Simulation summary

r2SCAN meta-GGA predicts that Zr2AlSi (#38) has an orientationally averaged coefficient of linear thermal expansion αL at 300 K from fully quasiharmonic r²SCAN calculations of 7.5 ppm/K, a fraction of the positive contribution to thermal expansion canceled by modes with negative Grüneisen parameters at 300 K (r2SCAN) of 0.00 %, a lowest linear thermal expansion coefficient in any direction at 300 K (r2SCAN) of 6.4 ppm/K and a maximum directional CTE α_max (r2SCAN, 300 K) of 8.2 ppm/K. As measured, LiGe2N3 (Cmc21) has a band gap of 4.16 eV. evGW0 from r2SCAN predicts that LiGe2N3 (#36) has a smallest direct gap from eigenvalue self-consistent GW0 of 5.23 eV. r2SCAN+rVV10 predicts that Au2(SeO3)2(SeO4) (#36) has a mass density of 6.03 g/cc, an energy above the convex hull of competing phases of 8 meV per atom and an atomisation energy per atom of 3.48 eV atom⁻¹. r2SCAN meta-GGA gives Cu72AuSi23 (#187) a mass density of 8.01 g/cc, an energy above the convex hull of competing phases of 26 meV per atom, an atomisation energy per atom of 4.13 eV atom⁻¹ and a DOS(EF) of 0.27 per eV per atom. DFT (PBEsol) predicts that Zr6C5 (#12) has a mass density of 6.57 g/cc, an energy above the convex hull of competing phases of -14 meV per atom and a DOS(EF) of 0.25 per eV per atom. HSE06 hybrid DFT gives Y2GaCrO6 (#14) a computed bandgap of 4.53 eV. r2SCAN meta-GGA gives ZnGaPS (Pmn21) a mass density of 4.12 g/cc, an energy above the convex hull of competing phases of 27 meV per atom and an atomisation energy per atom of 3.39 eV atom⁻¹. As measured, Ca2InN (orthorhombic) has a density of 3.915 g/cm³ (single crystal, 160 K, X-ray density from lattice parameters). r2SCAN meta-GGA predicts that Ca2InN (Cmcm) has a mass density of 3.95 g/cc, an energy above the convex hull of competing phases of -14 meV per atom, an atomisation energy per atom of 3.68 eV atom⁻¹ and a DOS(EF) of 0.28 per eV per atom. derived from a search for surface states (r2SCAN) gives zinc-blende AlP (F-43m) a semilocal Eg(surface)/Eg(bulk) of 79 %. r2SCAN meta-GGA predicts that SiSeS (#14) has an ion-clamped dielectric constant (r²SCAN) of 4.85. In experiments on Bi2Se3 (tetradymite, R-3m), the band gap is 0.27 eV (298 K). r2SCAN+D4 gives rhombohedral dibismuth triselenide (non-spin-polarized) a computed bandgap of 0.69 eV. GW (G₀W₀@r2SCAN) gives TlYTe4 (P4/nbm) (start: r²SCAN) a computed bandgap of 0.74 eV.